We ran r2SCAN on Pt4BiSb7 (space group R3) and found that its volumetric mass density is 10.95 g cm⁻³, its mean distance to the closest neighbouring atom is 2.696 Å, its unit cell dimension a is 9.288 Å, its c is 11.22 Å, its average bond length from Bi to its 4 closest atoms is 2.795 Å and its average bond length from Sb to its 4 closest atoms is 2.734 Å.

When an arsenic atom occupying a selenium lattice site (AsSe) in PdSe2 (space group Pbca, orthorhombic) (substituted fraction x = 1/16) is calculated with r2SCAN+rVV10, the energy of substitution is -0.29 eV.

We ran MACE-MPA-0 (machine-learned potential) on a neutral Se-on-W antisite (next to 6 Se) in WMoSe2Te2 (space group P3m1) (48-atom cell, from the pure elements) (remark: doubtful: it includes the strain energy of another functional's geometry) and found that its E_form is 3.39 eV.

When a neutral barium vacancy (VBa) in Ba2OS (space group R-3m, rhombohedral) (supercell size: 28 atoms) is calculated with PBEsol, the total magnetic moment per cell is 1.964 Bohr magnetons and the largest on-site spin moment is 0.183 Bohr magnetons.

We ran HSE06@PBE on a sheet of SnGeSe2 (space group Pmc21) (1 layer) (remark: doubtful) and found that its VBM depth below vacuum is 5.11 eV.

We ran PBE on Co2Au2In3Al3 (space group Pm) and found that its average bond length from Au to its 9 closest atoms is 2.786 Å.

When a KCaCO3F(11-20) slab (space group P-6m2, hexagonal) (5.2-Å-thick slab) is calculated with r2SCAN+D3(BJ)-ATM, the VBM depth below vacuum is 5.96 eV.

We ran PBE on a neutral lutetium vacancy (VLu) in CsLuS2 (space group P63/mmc, hexagonal) (32-atom cell, μi = μi(pure element)) (remark: doubtful: it includes the strain energy of another functional's geometry) and found that its E_form is 9.39 eV.

When the (001) surface of rock-salt ZrN (space group Fm-3m) (6.9 Å film) is calculated with LDA, the DOS within ~0.2 eV of EF is 0.314 states/eV per atom.

We ran PBEsol on a MgO(110) slab (space group Fm-3m, cubic) (14.9-Å-thick slab) and found that its electron affinity χ is 2.48 eV. In experiments on MgO (Fm-3m), the electron affinity is 1 eV.

When CsCl-type RbBr is calculated with PET-OMAD-S (machine-learned potential), the V/N is 33.8 Å3/atom. Experiment gives RbBr (Fm-3m) a volume of 40.65 Å³/atom (diffraction).

When a silicon atom occupying a phosphorus lattice site (SiP) in a sheet of MgP2SnS6 (substituted fraction x = 1/6) is calculated with r2SCAN, the total magnetic moment per cell is 1 Bohr magnetons and the largest on-site spin moment is 0.064 Bohr magnetons.

When the (11-20) surface of Be3CdS3Se (space group R3m) (9.0 Å film) is calculated with PBEsol, the electron affinity χ is 3.74 eV.

We ran PBE on the (100) surface of RuCuAl4 (space group I422) (11.9 Å film) (remark: doubtful: it includes the strain energy of another functional's geometry) and found that its surface energy per unit area is 1.65 J m-2.

When MgNSe3 (space group R-3, rhombohedral) is calculated with PBE+D3(BJ), the DOS within ~0.2 eV of EF is 0.167 states/eV per atom.

When the (11-20) surface of beta-MoB2 (space group R-3m) (4.5 Å film) is calculated with r2SCAN, the DOS within ~0.2 eV of EF is 0.300 states/eV per atom.

When a neutral P-on-Sb antisite in In3P2Sb (space group P3m1) (24-atom cell, from the pure elements) is calculated with PBE (remark: doubtful: it includes the strain energy of another functional's geometry), the E_form is -0.67 eV.

When the (001) surface of rock-salt HfN (space group Fm-3m) (18.2 Å film) is calculated with RPBE (remark: doubtful: it includes the strain energy of another functional's geometry), the surface energy per unit area is 1.34 J m-2.

We ran SevenNet-l3i5 (machine-learned potential) on S substituting for Ge (next to 3 Ge and 1 Si) in SiGe (space group P21/m) (under -1.2% of biaxial strain in the (001) plane ({110} on the underlying cubic axes), 1 in 16) and found that its energy of substitution is 0.42 eV.

We ran r2SCAN+rVV10 on rock-salt PbTe and found that its longitudinal sound velocity vl (polycrystalline) is 3.160 km s⁻¹, its vt (polycrystal) is 1.831 km s⁻¹ and its Debye temperature derived from elastic moduli is 186.4 K. When it is measured, the longitudinal speed of sound is 2910 m/s, or 2.91 km/s (300 K, ultrasonic pulse-echo), the transverse speed of sound is 1600 m/s (NaCl type) and the Debye temperature is 130 K (calorimetric, average over 20-260 K).

We ran PBEsol on PbGeO3 (space group R3c, rhombohedral) and found that its calculated gap between the highest occupied and lowest unoccupied levels is 0.000 eV.

When a boron atom occupying a silicon lattice site (BSi) in Fe2SiO4 spinel (substituted fraction x = 1/4) is calculated with LDA (remark: doubtful), the DOS within ~0.4 eV of EF is 0.496 states/eV per atom and the near-EF spin polarization is -45.47 %.

When a germanium atom occupying a boron lattice site (GeB) in BaGaBO3H2 (space group P63/m, hexagonal) (25% Ge substitution) is calculated with PBE0@PBE (remark: doubtful), the calculated largest spacing between adjacent energy levels near the Fermi level is 1.909 eV.

When a GeSiO4(010) slab (space group P21212, orthorhombic) (4.7-Å-thick slab) is calculated with PBE, the VBM depth below vacuum is 7.72 eV.

When Cd3F2Br4 (space group I4/mmm, tetragonal) is calculated with PBE, the calculated direct band gap is 1.693 eV.

When Y2O3 (space group Pbcn, orthorhombic) is calculated with r2SCAN, the E_form is -3.83 eV atom⁻¹. Experimentally, Y2O3 (Ia-3) has a formation enthalpy of -1907 kJ/mol (298 K).

We ran r2SCANh on a BaBiO2Cl(100) slab (space group Cmcm, orthorhombic) (5.8-Å-thick slab) and found that its calculated direct band gap is 3.840 eV. Measurements on bulk BaBiO2Cl (Cmcm) find a band gap of 3.71 eV (powder, UV-vis diffuse reflectance).

We ran PBEsol on a HfTiGe2Si2(110) slab (space group F222, orthorhombic) (4.3-Å-thick slab) and found that its mean distance to the closest neighbouring atom is 2.527 Å, its slab thickness between the outermost nuclei is 3.261 Å and its min. internuclear distance is 2.471 Å.

We ran PBE on Mg substituting for Ga in GaIn3N4 (space group P-43m) (1 in 4) and found that its unit cell dimension a is 4.929 Å, its ⟨dNN⟩ (dopant site, 4-fold coordination) is 2.115 Å and its per-atom volume change ΔV/V0 is 0.752 %.

When a freestanding sheet of InSb3Se2Te4 (space group Pm, monoclinic) (2 monolayers) is calculated with HSE06 (remark: doubtful), the VBM depth below vacuum is 4.69 eV.

We ran PBEsol on ZrS2 (space group P21/c, monoclinic) and found that its V/N is 19.9 Å3/atom.

When the (10-10) surface of wurtzite GeC (space group P63mc) (14.0 Å film, hydrogen-capped) is calculated with PBE+D3(BJ), the VBM depth below vacuum is 4.35 eV.